DFT results

formula	symmetry	system	method	longitudinal sound velocity v_l (polycrystalline) [km s⁻¹]	shear sound speed (polycrystalline) [km s⁻¹]	Debye temperature Θ_D from the average sound velocity [K]	experiment
zinc-blende GaSb	F-43m	-	PET-OMAD-S (machine-learned potential)	3.846	2.156	233.8	longitudinal speed of sound 4.3 km/s, transverse speed of sound 2.52 km/s, Debye temperature 269 K (cubic, 300 K)
CsCl-type RuSi	Pm-3m	-	DFT-PBEsol	7.099	3.703	534.0	-
fcc technetium	-	-	PET-OMAD-S (machine-learned potential)	5.868	2.919	403.9	Tc (A3, P63/mmc): Debye temperature 411 K; Tc (hcp, P63/mmc): longitudinal speed of sound 6220 m/s, or 6.22 km/s (polycrystal, 298 K), transverse speed of sound 3270 m/s (polycrystal, 298 K)
CsCl-type LuAg	-	-	PET-MAD-S 1.6 (machine-learned potential)	3.289	1.686	201.2	-
magnesium oxide (MgO)	-	+4.5% shear strain between [001] and [110]	DFT-PBEsol	9.514	5.899	918.6	unstrained MgO (Fm-3m): transverse speed of sound 6.05 km/s (298 K), Debye temperature 950 K (from elastic constants, approximate value); unstrained MgO (rock salt, Fm-3m): longitudinal speed of sound 9.71 km/s (polycrystal)
Ca4TeS3	Pm-3m	-	SCAN	5.835	3.589	401.0	-
AlBN2	P3m1	+2.4% biaxial strain in the (10-10) plane	DFT-PBEsol	11.00	6.322	1024	-
Cs3RbH4	Pm-3m	-	DFT-PBEsol	2.486	1.509	160.3	-
B1 rubidium chloride	-	-	DFT-PBE	3.025	1.694	167.5	longitudinal speed of sound 3.093 km/s (NaCl structure, polycrystal, derived from elastic constants and density, VRH average), transverse speed of sound 1.643 km/s (rock salt, 295 K, Hill average from single-crystal stiffnesses, ultrasonic pulse), Debye temperature 165 K
Mg3PbS4	Pm-3m	-	DFT (LDA)	5.566	3.221	396.1	-
InBPSb	R3m	+1.5% biaxial strain in the (0001) plane	DFT-PBEsol	4.960	2.921	343.9	-
antifluorite Na2Se	Fm-3m	-	PET-OMAD-S (machine-learned potential)	3.963	2.282	254.7	-
NaTaN2	R-3m	-0.8% biaxial strain in the (11-20) plane	DFT-PBEsol	5.960	3.590	522.1	-
In4P3N	P-43m	-	DFT-PBEsol	4.820	2.502	294.9	-
zinc blende aluminum phosphide	-	+2% uniaxial strain along [111]	DFT-PBEsol	7.863	4.447	536.4	unstrained AlP (F-43m): Debye temperature 687 K (300 K)
NbWC	Pmn2_1	-	DFT (r2SCAN)	6.454	3.602	506.2	-
Al4SbP3	P-43m	-	DFT-PBEsol	6.586	3.665	430.7	-
half-Heusler titanium nickel tin	-	-	PET-OMAD-S (machine-learned potential)	5.410	3.044	393.3	Debye temperature 417 K (calorimetric, low-temperature specific heat)
L12 AuAg3	Pm-3m	-	PET-OMAD-S (machine-learned potential)	3.705	1.790	234.6	-
Nb3VFe4Sb4	P-43m	-	DFT-PBEsol	5.759	3.009	392.0	-
zinc-blende ZnS	F-43m	-	PET-OMAD-S (machine-learned potential)	5.346	2.820	350.3	longitudinal speed of sound 5.31 km/s (sphalerite, mean value for mineral), transverse speed of sound 2.56 km/s (sphalerite), Debye temperature 339 K (zincblende, calorimetric, low-temperature limit)
rock-salt HfN	Fm-3m	at 3 GPa	PET-OMAD-S (machine-learned potential)	5.798	3.361	495.8	HfN (Fm-3m) at ambient pressure: Debye temperature 421 K (calorimetric)
InAlP2	P3m1	-1.6% biaxial strain in the (0001) plane	DFT-PBEsol	5.906	3.124	369.5	-
rhombohedral germanium telluride	-	+1% biaxial strain in the (11-20) plane	DFT-PBEsol	3.604	2.220	244.4	unstrained GeTe (R3m): longitudinal speed of sound 2.98 km/s (polycrystal, 300 K, resonant ultrasound), transverse speed of sound 1.8 km/s (polycrystal, resonant ultrasound spectroscopy), Debye temperature 166 K (calorimetric, from liquid-helium-range heat capacity)